* α-FeSO₄, uniaxially strained by -2.4% along [100]: MACE-MPA-0 (machine-learned potential) strain energy per atom 1.941 meV per atom, uniaxial stress (+ tensile, − compressive) -2.063 GPa
* zincblende GaN: vdW-DF-C09 mean atomic volume 11.6 Å³/atom [expt.: GaN (P63mc): volume = 11.52 Å³/atom (diffraction)]
* Ge₂CSe₆ [#21], under 3 GPa: r²SCAN+D3(BJ)-ATM computed band gap 0.22 eV
* AuNi₄Co₂Fe [#25], (100)-plane biaxial strain: +2%: DFT-PBEsol magnetic moment 1.04 μB/atom
* Ti₂ZrHfSi₈ [#8]: DFT-PBE electronic density of states near the Fermi level (within about 0.4 eV) 0.281 states/eV per atom
* In₂Sc₂YN₅ [#160], (0001)-plane biaxial strain: -3%: WC computed band gap 0.86 eV
* Co2Ni2Cu [R3m]: EAM (force field) elastic modulus C44 61.61 GPa, Poisson's ratio (Hill) 0.309, longitudinal wave speed c_L in a polycrystal 5.412 km s⁻¹, polycrystalline transverse sound velocity 2.843 km s⁻¹, θ_D^el 423.5 K
* Ni₂PdFe [#160], uniaxially strained by -2% along [0001]: MACE-MPA-0 (machine-learned potential) strain energy per atom 4.709 meV per atom, uniaxial stress (+ tensile, − compressive) -5.967 GPa